| Compound | Symmetry | System | Method | Remark | Result | lab value |
|---|---|---|---|---|---|---|
| Zr2Mo2C3 (zirconium molybdenum carbide) | C2/m | - | DFT (r2SCAN) | - | elongation of the Wulff shape 1.12; equilibrium crystal shape (ECS) flatness 1.02; largest {hkl} Wulff area fraction 61.4 %; mean surface energy of the equilibrium morphology 2.04 J/m^2; energy of formation of a 5 nm nanocrystal -0.386 eV per atom; sphericity of the equilibrium crystal shape 0.85 | - |
| LaNi2ZnAl4 | Immm | (103) surface, slab: large | RPBE | - | E_ads(O) from RPBE -1.265 eV | - |
| Ga2Cu2Te3S | C2 | (1 1 0) face | r2SCAN+rVV10 | - | E_surf 0.5 J/m^2 | - |
| CaCu5-type Fe5Gd | P6/mmm | - | DFT (r2SCAN) | - | maximum local magnetic moment 7.41 μ_B; J_s 0.65 T; absolute DOS spin polarization at E_F 62 %; ferromagnetic stabilization energy relative to the lowest competing magnetic order -92 meV per magnetic atom | saturation magnetisation = 0.45 T (CaCu5 type, 298 K) |
| intermetallic Co3Ni7 | C2/m | - | DFT (r2SCAN) | - | elongation of the Wulff shape 1.016; equilibrium crystal shape (ECS) flatness 1; mean surface energy of the equilibrium morphology 2.28 J/m^2; energy of formation of a 5 nm nanocrystal 0.199 eV per atom; sphericity of the equilibrium crystal shape 0.92 | - |
| CuNb2Te4 (copper niobium telluride) | Pm | - | r2SCAN+rVV10 | - | enthalpy of formation -0.5 eV per atom | - |
| SrPrCuSe3 (strontium praseodymium copper selenide) | Pnma | - | r2SCAN+rVV10 | - | atomic volume 26 Å³ per atom | - |
| HfZrC | C2/m | - | DFT (r2SCAN) | - | enthalpy of formation -0.7 eV per atom | - |
| wurtzite lithium bromide | - | - | r2SCAN+rVV10, averaged at 300 K | - | average effective mass of holes 1.95 m₀ | - |
| Ba10Bi4O3 (barium bismuth oxide) | I4/mmm | - | r2SCAN+rVV10 | - | mass density 6.50 g cm⁻³; ΔE vs. competing phases 21 meV atom⁻¹; cohesion energy 4.13 eV per atom; density of states at the Fermi energy 0.44 per eV per atom | - |
| TaNb5C4 (tantalum niobium carbide) | C2/m | (1 1 -2) face | r2SCAN+rVV10 | - | E_surf 2.5 J/m^2 | - |
| nickel | - | - | DFT (r2SCAN) | - | net magnetization 0.8 μB per atom | saturation moment per atom = 0.604 μB (fcc, 0 K) |
| Sb2Te2S | R-3m | - | r2SCAN+D4 | - | mass density 5.84 g cm⁻³; ΔE vs. competing phases 6 meV atom⁻¹ | - |
| Sb2Se2S | Pnma | - | hybrid DFT (HSE06) | - | theoretical VBM–CBM gap 1.4 eV | Sb2Se2S (alloy, Pnma): band gap = 1.25 eV (nanostructure, optical absorption) |
| CsCuSe4 (cesium copper selenide) | P2_12_12_1 | - | DFT (r2SCAN) | - | net magnetization 0.0 μB per atom | - |
| Cd4OS3 | Pmn2_1 | - | r2SCAN+rVV10 | - | atomic volume 22 Å³ per atom | - |
| wurtz-stannite CdAg2SiS4 | - | - | QSGW | - | theoretical VBM–CBM gap 3.0 eV | band gap = 2.56 eV (powder, diffuse reflectance) |
| defect chalcopyrite cadmium indium selenide | I-4 | - | a search for surface states (r2SCAN+rVV10) | may differ on a face or cut of like energy | theoretical surface electronic gap from a semilocal exchange-correlation functional 0.81 eV | - |
| hcp thulium | - | - | DFT (r2SCAN) | 4f moments left out | maximum local magnetic moment 0.34 μ_B; J_s 0.23 T; absolute DOS spin polarization at E_F 4 %; ferromagnetic stabilization energy relative to the lowest competing magnetic order 9 meV per magnetic atom | ordered moment = 7 μB (hexagonal, for Tm, neutron diffraction), saturation magnetisation = 2.766 T (extrapolated to 0 K) |
| Co2PS3 | P21 | (001) surface | DFT (r2SCAN) | - | r2SCAN-calculated hydrogen adsorption energy ΔE_H -0.02 eV | - |
| Cd2P3Cl | C2/c | - | r2SCAN+rVV10 | - | net magnetization 0.0 μB per atom | - |
| CoHf2N2 (cobalt hafnium nitride) | I4/mmm | - | DFT (r2SCAN) | - | enthalpy of formation -1.6 eV per atom | - |
| SbSiTe3 | R-3 | - | DD-r2SCANH with spin-orbit coupling | - | theoretical VBM–CBM gap 0.7 eV | band gap = 0.6 eV (powder, optical absorption edge) |
| PbZr7O16 | P1 | - | DFT (r2SCAN) | - | bulk modulus B 181 GPa | - |
| intermetallic LiCa4Ag3 | Pmm2 | - | DFT (PBEsol) | - | shear modulus μ 14 GPa; E 36 GPa | - |
| intermetallic V6GaSn | Pm-3 | - | DFT (r2SCAN) | - | atomic volume 15 Å³ per atom | - |
| CaNb2O4 (calcium niobium oxide) | Pbcm | - | hybrid DFT (HSE06) | - | theoretical minimum direct band gap 2.38 eV; bandgap calculated with spin–orbit coupling (SOC) 2.07 eV; mass density 5.53 g cm⁻³; ΔE vs. competing phases -95 meV atom⁻¹ | - |
| LiSr2MgSn2 | P21/c | - | DFT (r2SCAN) | - | mass density 4.22 g cm⁻³; ΔE vs. competing phases 8 meV atom⁻¹; cohesion energy 2.88 eV per atom; density of states at the Fermi energy 0.48 per eV per atom | - |
| intermetallic Y2Cd3In3 | Pmmm | - | DFT (r2SCAN) | - | mass density 7.48 g cm⁻³; ΔE vs. competing phases 8 meV atom⁻¹; cohesion energy 2.79 eV per atom; density of states at the Fermi energy 0.44 per eV per atom | - |
| CaBe2P2 (calcium beryllium phosphide) | P-3m1 | - | DFT (r2SCAN) | - | mass density 2.49 g cm⁻³; ΔE vs. competing phases -121 meV atom⁻¹; cohesion energy 4.16 eV per atom | - |
| CaAuSn | Imm2 | (011) surface | RPBE | - | E_ads(H) from RPBE -0.413 eV; E_ads of CO (RPBE) -0.48 eV; RPBE ΔΔE_ads (H − CO) 0.06 eV | - |
| intermetallic Li2CuSn | Fm-3m | (1 1 1) face | DFT (r2SCAN) | perhaps lowered by a distortion | E_surf 0.5 J/m^2 | - |